ordered Sn₀.₇₅Ge₀.₂₅S₂, freestanding sheet, +3% uniaxial strain along the shortest lattice vector, other dimensions fixed; HSE06 (remark: doubtful: the step to a band edge, which was taken from another method's bands, may not hold here); computed band-gap energy: 2.0 eV
Ba₃SrO₂I₄ (Cm, #8), [010] axis strained uniaxially by -2.4%; HSE06@PBE; computed band-gap energy: 4.4 eV
Sc₄YAl₂N₇ (scandium yttrium aluminum nitride) (R3m, #160), 12 GPa; optB88-vdW (remark: doubtful: so small a gap may close between the k-points); computed band-gap energy: 0.1 eV
hexagonal-diamond Ge (P63/mmc), -0.5% uniaxial strain along [11-20]; revPBE; computed band-gap energy: 0.0 eV
Al₆P₅As (Pmm2, #25), at the lattice parameters of Ga₆P₅As; HSE06@PBE; computed band-gap energy: 2.1 eV
hafnium diselenide (P6₃/mmc, #194), 2 GPa; r2SCAN; computed band-gap energy: 0.0 eV; vs expt.: HfSe2 (phase not stated) at ambient pressure: band gap 1.13 eV (single crystal, 298 K, indirect, E perpendicular to c, optical transmission)
Li₂HfWO₆ (lithium hafnium tungsten oxide) (R3, #146); vdW-DF-cx; computed band-gap energy: 3.0 eV
ordered Sn₀.₅Ge₀.₅O (P4mm, #99); HSE06@PBE; computed band-gap energy: 1.1 eV
LiLaTi2O6 (I-42m), at 3 GPa; PBEsol0; computed band-gap energy: 4.3 eV
Na₆CdI₈ (sodium cadmium iodide) (Fm-3m, #225); HSE06; computed band-gap energy: 3.7 eV
tantalum diarsenide (C2/m, #12), -0.8% isotropic strain within the (010) plane; HSEsol; computed band-gap energy: 0.0 eV
tetragonal SiS2 (I-42d); HSE06@PBE; computed band-gap energy: 4.0 eV
ordered Hf₀.₅Zr₀.₅O₂ (P-4m2, #115); PBE; computed band-gap energy: 4.3 eV
hafnium orthosilicate (Cmmm, #65); GW (G₀W₀@PBEsol); computed band-gap energy: 3.8 eV; vs expt.: HfSiO4 (amorphous): band gap 6.0 eV
KH₂PO₃S (Cm, #8), +3% isotropic strain within the (100) plane; GW (G₀W₀@PBE); computed band-gap energy: 7.2 eV
RbLiSO (P3m1, #156); revTPSS; computed band-gap energy: 1.2 eV
AgAuHgSiS₄ (I-4, #82); LDA (remark: doubtful: the gap is so narrow that the bands may be crossed or inverted); computed band-gap energy: 0.1 eV
beta-manganese(II) selenide; LDA (remark: not the ground state); computed band-gap energy: 0.0 eV; vs expt.: MnSe (F-43m): band gap 3.4 eV (film)
ordered W₀.₅Mo₀.₅N (Pmm2, #25), +6.75% shear, axes [010] and [100]; AM05; computed band-gap energy: 0.0 eV
Ga₅AlN₆ (gallium aluminum nitride) (Cm, #8), under biaxial strain of +4.5% in the (100) plane, other dimensions fixed; HSE06@PBE; computed band-gap energy: 2.4 eV
Ga₂AlPAs₂ (Pm, #6); GW (G₀W₀@PBEsol); computed band-gap energy: 1.8 eV
Hf2VN3 (P2/m); PBEsol; computed band-gap energy: 0.0 eV
TiNbGe₂Si₂ (F222, #22), under uniaxial strain of +2% in the [010] direction, other dimensions fixed; revPBE; computed band-gap energy: 0.0 eV
CuPt-ordered GaAlAs2 (R3m), at 1 GPa; GW (G₀W₀@PBEsol); computed band-gap energy: 1.6 eV
MoSeTe (P-3m1); RPBE; computed band-gap energy: 0.4 eV
HfZrSnS6 (P3m1), +2.25% biaxial strain in the (0001) plane, other dimensions held; HSE06@PBE; computed band-gap energy: 1.8 eV
InGaSeS (P3m1, #156), 4 GPa; GW (G₀W₀@PBE); computed band-gap energy: 1.5 eV
BaSrTi2O6 (Cm), +1.6% biaxial strain in the (010) plane, other dimensions held; PBEsol; computed band-gap energy: 2.3 eV; vs expt.: Ba0.5Sr0.5TiO3 (alloy, Pm-3m): optical gap 3.96 eV (film)
gamma-trilithium phosphate; r2SCAN; computed band-gap energy: 6.8 eV; vs expt.: optical gap 8.37 eV (single crystal, 78 K, optical absorption edge at K = 100 cm-1)
MgZrTiO5 (Amm2), +4.5% shear strain between [100] and [010]; HSE06; computed band-gap energy: 4.7 eV
Ag-Cu-Sn compound Ag₂CuSn (P3m1, #156), 2.5 GPa; r2SCAN+rVV10; computed band-gap energy: 0.0 eV
ordered AlTe₀.₅Se₀.₅ (R3m, #160); HSE06@PBE; computed band-gap energy: 1.4 eV